* AsAuCs2 [P3121]: DFT-HSE06 calculated Eg 1.44 eV
* BaLiSb [P-62m]: HSE06 with spin-orbit coupling calculated Eg 1.06 eV
* F7YZr [P21]: TASK calculated Eg 7.81 eV
* Ta2Pb15S3 [P-6m2]: r2SCAN+rVV10 calculated Eg 0.00 eV
* Cd2P3Cl [C2/c]: DFT-HSE06 calculated Eg 1.91 eV [experiment: band gap 1.87 eV (powder)]
* BaLaMgTaO6 [F-43m]: DFT-HSE06 calculated Eg 5.11 eV
* O6SnSr2Ti [Fm-3m]: r2SCANh calculated Eg 4.54 eV
* LiCoO2 [Pna21]: DFT-HSE06 calculated Eg 2.93 eV
* Mg2Ni3Be [R-3m]: DFT-r2SCAN calculated Eg 0.00 eV
* Zn2HfTiN4 [Pc]: DFT-HSE06 calculated Eg 2.73 eV
* BrCl5Sr3 [P3m1]: DFT-HSE06 calculated Eg 6.29 eV
* CoCrO5P [C2/c]: r2SCANh calculated Eg 3.36 eV
* Br4Cs4PbS [Pmm2]: r2SCAN+rVV10 calculated Eg 1.76 eV
* PbO [P213]: DFT-r2SCAN calculated Eg 2.69 eV [experiment: PbO (litharge (α, tetragonal), P4/nmm): band gap 1.9 eV]
* AgEuPt4 [F-43m]: DFT-r2SCAN calculated Eg 0.00 eV
* LiBiTe2 [I41/amd]: HSE06 with spin-orbit coupling calculated Eg 0.00 eV
* Lu2O8SeZr [I-42m]: DFT-HSE06 calculated Eg 4.44 eV
* B2KO6Ta [R-3]: DFT-HSE06 calculated Eg 5.16 eV
* orthorhombic CaO3Zr [Pnma]: DFT-HSE06 calculated Eg 5.64 eV
* As6Cu2Li7Lu3 [P-3m1]: DFT-HSE06 calculated Eg 0.38 eV
* C2La2N4O [C2/c]: DFT-HSE06 calculated Eg 4.02 eV
* BaNa2S4Sn [I-42d]: DFT-HSE06 calculated Eg 2.90 eV [experiment: band gap 3.27 eV (tetragonal, single crystal)]
* NiS2Zr [Pnma]: DFT-HSE06 calculated Eg 0.53 eV
* AgO [P4/mbm]: DFT-PBE calculated Eg 0.00 eV [experiment: AgO (P21/c): band gap 1.0 eV (lower end of a quoted experimental range)]